DFT results

compound	symmetry	case	measured	functional	remark	result
tetragonal Rh3NiGa2	P4/mmm	(110) face, slab thickness = 8.4 Å	-	PBEsol	-	surface energy σ 1.81 J/m²
monoclinic TlAu3O6	C2/m	Mn atom occupying an Au lattice site (site 2 of 2), 1 out of 9	-	r²SCAN+rVV10	-	total magnetic moment per cell 4 μ_B; largest single-site spin moment (m_max) 3.326 μ_B
GdNbO4	C2/c	-	-	PBEsol	-	magnetic moment 1.17 Bohr magnetons per atom
ScInS3	-	neutral Sc vacancy in a sheet, 20-atom cell, chemical potentials of the pure elements	-	HSE06	doubtful: the cell, or its vacuum, may be too small for this result	formation enthalpy 7.84 eV
tetragonal Ba3Sc2Cu2O5S2	I4/mmm	-	a = 4.145, c = 27.124 Å (synchrotron powder XRD)	r2SCAN	-	cell parameter a 4.137 Å; unit-cell edge length c 27.25 Å
Cd7ZnS7Te	R3m	neutral S interstitial, 48-atom cell, from the pure elements	-	HSE06	doubtful: it includes the strain energy of another functional's geometry	formation enthalpy 1.04 eV
La3RhPt2In3	P-62m	(10-10) surface, 13.3 Å film	-	r2SCAN	-	mean distance to the closest neighbouring atom 2.862 Å; slab thickness d between the centres of the outermost atoms 11.74 Å; minimum distance between any two atoms 2.744 Å
tetragonal Ni8Zr5Ti3	I4/mmm	-	-	SevenNet-l3i5 (machine-learned potential)	-	G_VRH 19.11 GPa; E_Hill 54.68 GPa; C11 160.3 GPa; C12 128.1 GPa; C13 114.4 GPa; C33 157.3 GPa
thortveitite (scandium disilicate)	C2/m	vanadium atom occupying a Si lattice site, 1 out of 8	-	HSE06	-	computed maximum gap around the Fermi energy 3.055 eV; computed ε(lowest unoccupied) − ε(highest occupied) 3.055 eV; total magnetic moment per cell 1 μ_B; largest single-site spin moment (m_max) 0.788 μ_B
stannite Cu2CdSiTe4	I-42m	-	-	HSEsol	-	computed maximum gap around the Fermi energy 1.220 eV; computed ε(lowest unoccupied) − ε(highest occupied) 1.220 eV
Ti5Ni3	P4/mmm	-	-	HSE06	-	electronic density of states near the Fermi level (within about 0.4 eV) 0.638 states/eV per atom
triclinic Sc3AuO6	P-1	(100) face, slab thickness = 6.4 Å	-	HSE06	-	computed lowest direct bandgap 3.951 eV
Sc4SeS3	Cmmm	-	-	HSE06	-	electronic density of states near the Fermi level (within about 0.4 eV) 0.370 states/eV per atom
tetragonal protactinium diphosphide	P4/nmm	neutral Pa vacancy, 24-atom simulation cell, P-rich chemical potentials	-	r2SCAN	-	formation enthalpy 2.14 eV
NaReF6	Fm-3m	W substituting for Re, 1 in 4	-	r2SCAN	doubtful	total magnetic moment per cell 7 μ_B
PdNb2S6	C2/m	-	-	optB88-vdW	-	electronic density of states near the Fermi level (within about 0.4 eV) 0.158 states/eV per atom
rhombohedral AcCuF6	R-3m	(11-20) face, slab thickness = 10.7 Å	-	HSE06	-	EA 7.36 eV
SrAl2Ge2O8	P-3	-	-	HLE17	doubtful	harmonic mean of the directional hole effective masses 7.820 m_0
SrZnRhSn2	P4/nmm	-	-	MACE-MPA-0 (machine-learned potential)	-	bulk modulus B 57 GPa
In5Al3As4Sb4	R3m	neutral Al-on-In antisite (site 3 of 5), 64-atom cell	-	TPSSh	-	computed ε(lowest unoccupied) − ε(highest occupied) 0.117 eV
tetragonal W3Mo	P4/mmm	neutral interstitial H atom, 32-atom cell, chemical potentials of the pure elements	-	r²SCAN+D3(BJ)-ATM	-	formation enthalpy 0.76 eV
tetragonal ZrVPt6	P4/mmm	neutral Pt vacancy (next to 8 Pt, 2 V and 2 Zr), 32-atom cell, chemical potentials of the pure elements	-	r2SCAN	-	formation enthalpy 2.03 eV
Mo12NiPtGa2	Fm-3	-	-	SevenNet-0 (machine-learned potential)	-	bulk modulus B 255 GPa
hexagonal Zr3N2S	P63/mmc	-	-	LDA	-	electronic density of states near the Fermi level (within about 0.4 eV) 0.310 states/eV per atom